| compound | space group | system | method | remark | result | lab value |
|---|---|---|---|---|---|---|
| cristobalite-type germania | P4_12_12 | +2.25% uniaxial strain along [100] | DFT (r2SCAN) | - | calculated minimum direct band gap 4.184 eV | unstrained GeO2 (rutile, P42/mnm): band gap = 4.68 eV |
| RbGaH4 | F-43m | +1% biaxial strain in the (111) plane | DFT (PBEsol) | - | calculated minimum direct band gap 4.760 eV | - |
| rock-salt AgCl | Fm-3m | -1.6% uniaxial strain along [111] | GFN1-xTB (tight binding) | - | cell volume per atom 21.7 Å³/atom | unstrained AgCl (Fm-3m): volume = 21.33 Å³/atom (diffraction) |
| rock-salt magnesium selenide | Fm-3m | -1.2% uniaxial strain along [001] | DFT (PBEsol) | - | strain energy 1.310 meV atom⁻¹; longitudinal stress in uniaxial tension (+) or compression (−) -1.450 GPa | - |
| rhombohedral SnHg4Se2Te3 | R3m | - | DFT (r2SCAN) | - | cell volume per atom 27.0 Å³/atom | - |
| Pd3FeCu2 | P4/mmm | - | DFT (PBEsol) | - | calculated band gap 0.00 eV | - |
| tetragonal aluminum arsenide (AlAs) | P4_2/mnm | - | r2SCAN+D3(BJ) | doubtful: it includes the strain energy of another functional's geometry | total energy per atom referenced to the zinc-blende (B3) structure 80.52 meV atom⁻¹ | - |
| CdBi2HfO6 | R3 | - | r2SCAN+D3(BJ)-ATM | - | cell volume per atom 14.5 Å³/atom | - |
| MgCd2S3 | P3m1 | - | DFT (PBEsol) | - | lowest zone-center optical phonon frequency (negative if imaginary) 27.69 cm^-1 | - |
| tetragonal K3O4Br | I4/mmm | - | HSEsol | without LO-TO splitting | highest-frequency Γ mode without LO–TO splitting 1301 cm^-1 | - |
| trigonal KRhS2 | P-3m1 | - | RPA@r2SCAN | - | formation energy -0.96 eV/atom | - |
| cubic Mg6TiO8 | Fm-3m | -1.5% uniaxial strain along [001] | DFT (r2SCAN) | without LO-TO splitting | highest-frequency Γ mode without LO–TO splitting 674 cm^-1 | - |
| CoPt3 | C2/m | +1.2% biaxial strain in the (001) plane | HSE12s | - | magnetization M 0.89 μB per atom | unstrained Co0.25Pt0.75 (Pm-3m): saturation moment per atom = 0.7 μB |
| trigonal InGeO3 | P-31m | - | hybrid DFT (HSE06) | - | hole effective mass (harmonic mean over directions) 0.791 m_e; Hill-averaged shear modulus GH 49.54 GPa; E_VRH 130.3 GPa; single-crystal elastic constant C11 228.4 GPa; single-crystal elastic constant C12 91.79 GPa; single-crystal elastic constant C13 72.22 GPa | - |
| rhombohedral K2PbHgCl6 | R3 | - | DFT-LDA | - | calculated band gap 1.67 eV | - |
| tetragonal YAg2Zn2 | I4/mmm | +1.2% biaxial strain in the (110) plane | r2SCAN-L | - | DOS within ~0.2 eV of EF 0.533 states/eV per atom | - |
| HfZr2WN4 | Pmm2 | - | MS-B86bl | - | DOS within ~0.2 eV of EF 0.355 states/eV per atom | - |
| tetragonal zinc tin antimonide (ZnSnSb2) | I-42d | - | PBEsol+D3 | - | lowest zone-center optical phonon frequency (negative if imaginary) 38.65 cm^-1 | - |
| D0a NbNi3 | - | +1.6% biaxial strain in the (010) plane | DFT (PBEsol) | - | DOS within ~0.2 eV of EF 0.654 states/eV per atom; strain energy 8.008 meV atom⁻¹; average in-plane stress (σxx + σyy)/2 (tensile > 0) 6.631 GPa | - |
| wulfenite (lead molybdate) | - | at 6 GPa | B3LYP | - | calculated minimum direct band gap 4.181 eV | - |
| K2PtCl6-type rubidium hexachlorotitanate | - | - | DFT (r2SCAN) | - | calculated density 2.860 g/cm³; average distance from each atom to its closest neighbor 2.615 Å; a 10.01 Å; mean nearest-neighbour distance of Cl 2.351 Å | density = 2.92 g/cm³ (298 K), a = 9.92 Å (K2PtCl6 type) |
| Sb4O4TeS | Cmmm | - | DFT (r2SCAN) | - | formation energy -0.80 eV/atom | - |
| tetragonal calcium magnesium oxide (CaMgO2) | P4/nmm | - | hybrid DFT (HSE06) | - | calculated minimum direct band gap 4.622 eV | - |
| trigonal Na3HCl2 | P-3m1 | - | PET-MAD-S 1.6+D3(BJ) (machine-learned potential) | without LO-TO splitting | highest-frequency Γ mode without LO–TO splitting 705 cm^-1 | - |